First-principles data

LaAlO3 in Imma, at 8 GPa
functional: DFT (PBEsol)
V/N: 10.4 Å³ per atom
measured: LaAlO3 (Pm-3m) at ambient pressure: volume 11.11 Å³/atom (diffraction)

HfTiS₆, nanosheet, biaxial in-plane strain ε = -1%
functional: PET-MAD-S 1.6 (machine-learned potential)
strain energy Es: 1.752 meV per atom
mean in-plane 2D stress (positive = tensile): -1.283 N/m

YNbO₄ (yttrium niobate) in P-4m2
functional: mBJ
remark: doubtful
electron effective mass: 0.91 m_e

TiW₄Ru₅ in P4/mmm
functional: revTPSS
V/N: 14.4 Å³ per atom

NdGa in Cmcm, +1% biaxial strain in the (010) plane
functional: DFT (PBE)
lattice parameter a: 4.588 angstrom
lattice constant b: 11.22 angstrom
cell parameter along the c axis: 4.231 angstrom
ρ_calc: 6.525 g cm⁻³
average nearest-neighbor distance ⟨dNN⟩: 2.929 angstrom
minimum first-shell distance around Ga: 2.644 angstrom
measured: NdGa (Cmcm): a = 4.435, b = 11.23, c = 4.182 Å (diffraction, on the paper's own axes)

LaBi₂ in Cmce, (010) in-plane biaxial strain of +2%
functional: optB88-vdW
remark: doubtful
density of states N(E) averaged over approximately EF ± 0.4 eV: 0.446 states/eV per atom

Ga₃AlN₄ in P3m1, (10-10) in-plane biaxial strain of +1%
functional: WC
remark: doubtful: it includes the strain energy of another functional's geometry
strain energy Es: -3.855 meV per atom

Cs₂Sn₂Cl₃Br₃ in P4mm, biaxially strained by +1.6% in the (110) plane, cell otherwise fixed
functional: DFT (PBEsol)
electron effective mass: 0.36 m_e

SbInNi₂O₆ in R3, (0001) in-plane biaxial strain of +3%
functional: SCAN
magnetization M: 0.00 μB/atom

B20 nickel monosilicide
functional: DFT-LDA
V/N: 10.9 Å³ per atom
measured: NiSi (Pnma): volume 12.09 Å³/atom (diffraction)

HfSi₂N₄ in Pm
functional: GLLB-SC
calculated VBM–CBM gap: 4.43 eV

Fe₂VF₉ in P-3m1
functional: PBE+U
largest atomic spin magnetic moment: 4.430 μB

CsRbSn2Cl6 in P4/mmm
functional: DFT (PBEsol)
enthalpy of formation: -1.48 eV/atom

delafossite CuRhO₂ in R-3m, [0001]–[1-100] shear strain: +1.5%
functional: DFT (PBEsol)
remark: doubtful
average high-frequency dielectric constant: 12.01
orientationally averaged refractive index in the long-wavelength limit: 3.466

Ga4AlP3As2 in Cm
functional: DFT (PBEsol)
remark: doubtful
electron effective mass: 0.26 m_e

wurtzite gallium antimonide in P6₃mc, under an applied pressure of 0.5 GPa
functional: MACE-MPA-0 (machine-learned potential)
C44: 23.11 GPa
polycrystalline Poisson's ratio ν (Hill average): 0.282
longitudinal wave velocity of the polycrystalline aggregate: 4.025 km s⁻¹
transverse acoustic velocity vT in polycrystalline form: 2.219 km s⁻¹
Debye temperature derived from elastic moduli: 238.5 K
measured: GaSb (F-43m) at ambient pressure: longitudinal speed of sound 4.26 km/s (298 K), transverse speed of sound 2.52 km/s, Debye temperature 265 K; GaSb (sphalerite, F-43m) at ambient pressure: Poisson's ratio 0.3

CdHgBr2I2 in P-4m2
functional: PET-OMAD-S+D3(BJ) (machine-learned potential)
remark: without LO-TO splitting
highest Γ-point phonon frequency: 175 cm-1

MoRh₃ in Pm-3m
functional: DFT (PBEsol)
B0: 303 GPa

B2PN in P-4m2, -1.6% biaxial strain in the (001) plane
functional: PBE+D3
mh* (harmonic average over directions): 0.261 m_e
strain energy Es: 7.113 meV per atom
avg. in-plane stress (+ = tension): -8.454 GPa

B2 ruthenium aluminide in Pm-3m
functional: DFT (PBE)
B0: 204 GPa
measured: bulk modulus 208 GPa

InAlSb2 in I-42d, +3% biaxial strain in the (001) plane
functional: PET-MAD-S 1.6+D3(BJ) (machine-learned potential)
remark: without LO-TO splitting
highest Γ-point phonon frequency: 300 cm-1

KScZr2O6 in Amm2
functional: DFT (PBE)
electron effective mass: 1.71 m_e

PbSi9 in R3m
functional: PET-OMat-S (machine-learned potential)
remark: without LO-TO splitting
highest Γ-point phonon frequency: 490 cm-1

K₃SbTe₄ in R3c, under uniaxial strain of -1.6% in the [11-20] direction
functional: MACE-MPA-0 (machine-learned potential)
remark: doubtful
strain energy Es: 0.206 meV per atom
uniaxial stress (tension positive): -0.093 GPa

C40 vanadium disilicide
functional: MACE-MPA-0 (machine-learned potential)
enthalpy of formation: -0.49 eV/atom
measured: formation enthalpy -30 kcal/mol (298 K)

In₂ScAlN₄ in Cm, under uniaxial strain of -1% in the [100] direction
functional: AM05
electron effective mass: 0.20 m_e

SnGe9Si6 in P3m1, -0.5% uniaxial strain along [0001]
functional: PET-MAD-S 1.6 (machine-learned potential)
strain energy Es: 0.164 meV per atom
uniaxial stress (tension positive): -0.572 GPa

CrNbS₄ in P-6m2, (0001) in-plane biaxial strain of +1.2%
functional: r2SCAN+rVV10
remark: doubtful
V/N: 18.3 Å³ per atom

CaSn2ZnO4 in P4mm, at 2 GPa
functional: DFT-LDA
V/N: 13.9 Å³ per atom

Zn₃SSe₂ in P3m1, under uniaxial strain of +1% in the [1-100] direction
functional: PBE+D3(BJ)
electron effective mass: 0.13 m_e

rhombohedral yttrium oxyfluoride, (0001) in-plane biaxial strain of -1.2%
functional: DFT (PBEsol)
out-of-plane strain ε⊥ for the (0001) orientation: 1.198 %

CaBaSn₂O₆ in P4/mmm
functional: DFT (PBE)
V/N: 14.0 Å³ per atom